Simulation summary

* hexagonal Rh2Th (P63/mmc), under 4.5 GPa pressure: r²SCAN ΔV/V -2.695 %
* AgIn (P-6m2), +1.5% uniaxial strain along [11-20]: RPBE volume per atom 22.5 Å3/atom
* LiBi8InTe14 (P2/m): GFN1-xTB (tight binding) volume per atom 28.9 Å3/atom
* orthorhombic NiNbSi4 (F222): SCAN volume per atom 13.6 Å3/atom
* WO3 (Pm-3m), -0.5% biaxial strain in the (001) plane: GGA-PBEsol (remark: without LO-TO splitting) ω_max(Γ) 582 cm^-1
* PbZnSSe (R3m): GGA-PBE static k value 16.0
* orthorhombic Pd2PbO3 (Cmmm), under 12 GPa pressure: WC density of electronic states g(E) within roughly 0.2 eV on either side of the Fermi level 0.691 states/eV per atom
* tetragonal Ru3NbTa2 (P4/mmm), shear strain of +2.25% between the [100] and [001] directions: GGA-PBEsol density of electronic states g(E) within roughly 0.2 eV on either side of the Fermi level 0.760 states/eV per atom, strain energy 2.003 meV atom⁻¹, shear component of the stress tensor 1.792 GPa
* trigonal ZnCdSSe (P3m1): Stillinger-Weber (force field) (remark: without LO-TO splitting) ω_max(Γ) 442 cm^-1
* orthorhombic Al4WTi (F222): GGA-PBEsol magnetization M 0.04 Bohr magnetons per atom
* rhombohedral GaSbAs2 (R3m), keeping the GaAlAs2 lattice: GGA-PBEsol mean nearest-neighbour distance 2.671 Å, mean bond length between the Sb site and its 4 nearest neighbours 2.833 Å
* Hf3Si3N8 (Imm2): GGA-PBEsol effective mass of electrons 0.62 m₀
* SrBaTi2O6 (P4/mmm): GGA-PBEsol enthalpy of formation -3.25 eV atom⁻¹
* tetragonal AlGaZnSe4 (I-4), under 2 GPa pressure: r²SCAN unit-cell parameter a 5.484 Å, c 10.81 Å, calculated density 4.880 g/cm³, mean nearest-neighbour distance 2.397 Å, smallest first-neighbour distance of aluminum 2.386 Å, maximum distance from Al to its first-shell neighbors 2.386 Å
* L10 AuAg (P4/mmm), +3% uniaxial strain along [100]: GGA-PBE volume per atom 17.9 Å3/atom
* tetragonal NbScCa2O6 (P4/mmm): r²SCAN computed energy gap 1.72 eV
* hexagonal Ag3Ca3P2As (P-6), -2% strain applied along the [1-100] axis: GGA-PBEsol unit-cell parameter a 6.891 Å, c 4.197 Å, calculated density 5.519 g/cm³, mean nearest-neighbour distance 2.712 Å, smallest first-neighbour distance of silver 2.595 Å, maximum distance from Ag to its first-shell neighbors 3.326 Å
* orthorhombic PbTiBa2O6 (Amm2): GGA-PBE effective mass of electrons 0.77 m₀
* rhombohedral NaLuS2 (sodium lutetium sulfide) (R-3m), shear strain of +3.6% between the [1-100] and [11-20] directions: PET-OMat-S (machine-learned potential) strain energy 3.596 meV atom⁻¹, shear component of the stress tensor 1.485 GPa
* orthorhombic Sn3SiO8 (Cmmm), biaxially strained by +2% in the (100) plane: MACE-MPA-0 (machine-learned potential) strain energy 12.15 meV atom⁻¹, mean in-plane normal stress in the tension-positive convention 8.308 GPa
* monoclinic Cs2Ge2Cl3Br3 (Cm): GW (G0W0@PBE) computed minimum vertical band gap 1.471 eV
* tetragonal Zn3Cd3P4 (P-42m): GGA-PBEsol computed energy gap 0.00 eV [measured: Zn1.5Cd1.5P2 (alloy, P42/nmc): band gap = 1.06 eV (film, 300 K)]
* tetragonal SnZnO2 (P4mm): rev-vdW-DF2 effective mass of electrons 0.34 m₀
* rhombohedral SnSSe (R3m): optB88-vdW elastic stiffness constant C44 -3.85 GPa
* double perovskite BiCuCs2Cl6, under 2 GPa pressure: GGA-PBE computed minimum vertical band gap 1.922 eV
* triclinic Al2Li2SiGe3O12 (P1), -1.6% strain applied along the [100] axis: PET-OMat-S (machine-learned potential) strain energy 1.408 meV atom⁻¹, uniaxial normal stress (compression negative) -2.574 GPa
* ZnZrH6 (R-3m), at 20 GPa: GGA-PBEsol volume per atom 5.8 Å3/atom
* AuBi3 (P4/mmm): r2SCAN+D3(BJ) density of electronic states g(E) within roughly 0.2 eV on either side of the Fermi level 0.441 states/eV per atom, Fermi velocity averaged over the Fermi surface 11.45 10⁵ m/s
* Sb2Te3, sheet, -3% biaxial strain in its plane: PBE+D3(BJ) strain energy 15.57 meV atom⁻¹, average in-plane stress σ_2D (+ tensile, − compressive) -2.715 N/m
* rhombohedral Al3GaO6 (R-3), biaxially strained by -1% in the (0001) plane: GGA-PBE unit-cell parameter a 4.879 Å, c 13.74 Å, calculated density 4.337 g/cm³, mean nearest-neighbour distance 1.868 Å, smallest first-neighbour distance of aluminum 1.843 Å, maximum distance from Al to its first-shell neighbors 2.019 Å
* tetragonal PdRuSi4 (P4/mmm): GGA-PBE density of electronic states g(E) within roughly 0.2 eV on either side of the Fermi level 0.363 states/eV per atom
* Ta2AsP (P-6m2), +1% uniaxial strain along [11-20]: SevenNet-0 (machine-learned potential) lowest optical phonon frequency at Γ (imaginary shown as negative) 106.6 cm^-1